- Ba2Lu2Hf2O9 (space group P3): HSE06 computed E$_{g}$^dir 5.14 eV, density 8.73 g/cm³, E$_{hull}$ (compound itself excluded from the hull) 69 meV atom⁻¹
- TlNO$_{3}$ (space group P3$_{1}$, no. 144): r²SCAN computed E$_{g}$^dir 3.44 eV
- CaTi$_{2}$O$_{4}$ (space group I4$_{1}$/a, no. 88): r2SCAN+U computed E$_{g}$^dir 1.53 eV
- Y2Ti2O5S2 (space group I4/mmm): HSE06 computed E$_{g}$^dir 1.96 eV; vs observed: band gap = 1.9 eV (Ruddlesden-Popper type layered perovskite, tetragonal, powder, UV-vis diffuse reflectance spectroscopy)
- CuTe$_{2}$I (space group P2$_{1}$/c, no. 14): HSE06 computed E$_{g}$^dir 1.62 eV; vs observed: optical gap = 1.2 eV (single crystal, 298 K, spectral reflectance)
- CdAu$_{2}$O$_{2}$ (space group I4$_{1}$/amd, no. 141): HSE06 computed E$_{g}$^dir 0.90 eV
- KBS$_{2}$O$_{8}$ (space group I$\bar{4}$, no. 82): HSE06 computed E$_{g}$^dir 8.25 eV
- Cs$_{2}$ScInBr$_{6}$ (space group P$\bar{6}$m2, no. 187): HSE06 computed E$_{g}$^dir 2.45 eV
- NaCuS (space group P4/nmm, no. 129): optB88-vdW computed E$_{g}$^dir 0.43 eV
- rhombohedral NaN$_{3}$: r2SCANh computed E$_{g}$^dir 5.74 eV, density 1.89 g/cm³; vs observed: density = 1.8 g/cm³
- BaGa$_{2}$B$_{2}$O$_{7}$ (space group Cmcm, no. 63): HSE06 computed E$_{g}$^dir 6.03 eV, density 4.55 g/cm³, E$_{hull}$ (compound itself excluded from the hull) -7 meV atom⁻¹
- IF$_{3}$ (space group Pnma, no. 62): HSE06 computed E$_{g}$^dir 3.60 eV